Crystal & Space group & System & Functional & Remark & Result & observed \\
\hline
chalcopyrite AgGaS2 & I-42d & (110) surface, 4.1 Å film & PBE & - & calculated direct gap E$_{g}$,dir 2.608 eV & bulk AgGaS2 (chalcopyrite, I-42d): band gap = 2.7 eV (298 K) \\
Ge3Si3N8 & Pm & C substituting for N (site 1 of 8), 1 in 16 & PBE & - & lattice parameter a 7.932 Å; length of lattice vector b 3.011 Å; c 7.965 Å; mean dopant-site bond length (CN = 3) 1.853 Å; relative change in mean atomic volume 1.378 % & - \\
CaC2-type lutetium dicarbide & I4/mmm & (100) face, thickness t = 7.0 Å & PBEsol & - & mean nearest-neighbour distance 1.664 Å; film thickness measured between the outermost atomic centers 5.486 Å; minimum interatomic distance 1.290 Å & - \\
WMoS4 & C2/m & sheet, 2 layers & HSE06@PBE & - & calculated VBM–CBM gap 1.82 eV & WMoS4 (alloy, P63/mmc): optical gap = 1.87 eV (1 layer, reflectance contrast at room temperature) \\
tetragonal BaSrCu$_{4}$O$_{4}$ & I$\bar{4}$m2 & - & PBEsol & - & mean atomic volume 15.4 Å3/atom & - \\
rhombohedral Mg$_{2}$HfSiO$_{6}$ & R3 & substitutional Ga on the Hf site (Ga$_{Hf}$), sublattice concentration 1/4 & r²SCAN+D3(BJ) & - & total magnetization of the cell 1 μ_B; maximum atom-resolved spin moment 0.095 μ_B & - \\
InAlSe$_{2}$ & - & freestanding sheet & HSE06@PBE & doubtful & IP 6.66 eV & - \\
argutite (germanium(IV) oxide) & - & (100) face, thickness t = 8.9 Å & PBEsol & - & electron affinity 6.31 eV & - \\
In$_{3}$Ga$_{3}$Se$_{2}$STe$_{3}$ & - & freestanding sheet & HSE06 & doubtful & electron affinity 4.11 eV & - \\
trigonal lanthanum yttrium sulfide & P3m1 & - & MACE-MPA-0 (machine-learned potential) & - & E$_{form}$ -2.05 eV atom⁻¹ & - \\
trigonal In$_{2}$AlP$_{2}$As & P3m1 & - & PBE & - & mean atomic volume 25.3 Å3/atom & - \\
α-lanthanum carbide & - & (110) face, thickness t = 16.5 Å & PET-MAD-S 1.6 (machine-learned potential) & - & surface formation energy 0.62 J/m2 & - \\
monoclinic Al$_{5}$GaP$_{2}$As$_{3}$Sb & Cm & - & PET-MAD-S 1.6 (machine-learned potential) & - & mean atomic volume 23.1 Å3/atom & - \\
VMoN2 & P-6m2 & - & optB88-vdW & doubtful: the average over energy may be far from the value at the Fermi level itself, and can even change the other way & density of states N(E) averaged over approximately E$_{F}$ ± 0.4 eV 0.488 states/eV per atom & - \\
tetragonal Pb$_{3}$ZrTi$_{2}$O$_{9}$ & P4mm & - & PBE & - & calculated largest eigenvalue gap in the neighborhood of the Fermi level 1.886 eV; calculated E$_{LUMO}$ − E$_{HOMO}$ 1.886 eV & - \\
CuPt-ordered GaAlAs2 & R3m & - & HSE06 & - & calculated VBM–CBM gap 1.49 eV & - \\
monoclinic RuNiGe$_{2}$ & P2$_{1}$ & (001) face, thickness t = 14.2 Å & r2SCAN & - & E$_{vac}$ − E$_{F}$ 4.55 eV & - \\
orthorhombic Al$_{5}$P$_{3}$As$_{2}$ & Imm2 & (100) face, thickness t = 3.9 Å & r2SCAN & - & calculated direct gap E$_{g}$,dir 2.515 eV & - \\
K4BePAs & R3m & - & PBE & doubtful & hole eff. mass (directional harmonic avg.) 2.685 m_e & - \\
tetragonal LiO$_{4}$I & I4$_{1}$/a & freestanding sheet, 5-layer slab & PBE0@PBE & - & IP 10.31 eV & - \\
trigonal TaNbN$_{2}$ & P31m & - & TPSS & - & density of states N(E) averaged over approximately E$_{F}$ ± 0.4 eV 0.117 states/eV per atom & - \\
Al4Hf2C5 & C2/m & Mo substituting for Hf, 1 in 6 & PBEsol & - & density of states N(E) averaged over approximately E$_{F}$ ± 0.4 eV 0.186 states/eV per atom & - \\
tetragonal lead zirconate titanate 50/50 & I4mm & substitutional Ga on the Pb site (Ga$_{Pb}$), sublattice concentration 1/6 & PBE & doubtful & total magnetization of the cell 0.250 μ_B; maximum atom-resolved spin moment 0.051 μ_B & - \\
trigonal SnGe$_{5}$Si$_{2}$ & P3m1 & neutral missing Ge atom (v$_{Ge}$) (site 2 of 5), 32-atom supercell, referenced to the pure elements & PET-OMAD-S (machine-learned potential) & - & defect formation energy 2.70 eV & - \\
WTe2 & Pmn21 & - & PBE & doubtful: it includes the strain energy of another functional's geometry & E$_{form}$ -0.08 eV atom⁻¹ & formation enthalpy = -38 kJ/mol (single crystal, 298.15 K, fluorine combustion calorimetry) \\
trigonal WMoSTe$_{3}$ & P3m1 & substitutional Br on the S site (Br$_{S}$), at a (0001) biaxial strain of +2.4% (ordered structure's axes), site fraction 1/4 & LDA & doubtful & total magnetization of the cell 0.001 μ_B; maximum atom-resolved spin moment 0.000 μ_B & - \\
TiO2 & Fd-3m & F substituting for O, 25% F & r2SCAN & doubtful & total magnetization of the cell 0.000 μ_B; maximum atom-resolved spin moment 0.000 μ_B & - \\
FeNiSi4 & R-3m & (11-20) surface, 3.8 Å film & PBEsol & doubtful & E$_{vac}$ − E$_{F}$ 4.70 eV & - \\
W2Mo2Ge3Si5 & Pm & neutral Mo vacancy (next to 5 Ge and 5 Si), 24-atom cell & TPSS & - & density of states N(E) averaged over approximately E$_{F}$ ± 0.4 eV 0.158 states/eV per atom & - \\
tetragonal Ta$_{2}$Ga$_{3}$ & P4/m & substitutional Hg on the Ga site (Hg$_{Ga}$) (next to 4 Ga and 8 Ta), sublattice concentration 1/18 & PBE & - & density of states N(E) averaged over approximately E$_{F}$ ± 0.4 eV 0.443 states/eV per atom & - \\
Li2ClBr & P4/mmm & (110) surface, 5.3 Å film & PBE & - & surface formation energy 0.07 J/m2 & - \\
tetragonal Ba$_{2}$TaSnO$_{6}$ & P4/mmm & - & PBE & - & density of states N(E) averaged over approximately E$_{F}$ ± 0.4 eV 0.157 states/eV per atom & - \\